First-principles data

When Sr₂Ni(SeO₃)₃ [P1̄, No. 2] is calculated with r2SCAN+U, the mean atomic volume is 15.0 Å³/atom.
When WC-type zirconium monosulfide is calculated with DFT-r2SCAN, the mean atomic volume is 17.9 Å³/atom. Measurements on ZrS (P4/nmm) find a volume of 19.88 Å³/atom (diffraction).
We ran DFT-PBE on WB₆ [Pnnm, No. 58] and found that its mean atomic volume is 7.7 Å³/atom.
When HfMn3Rh4 [Im-3m] is calculated with DFT-r2SCAN, the mean atomic volume is 14.8 Å³/atom.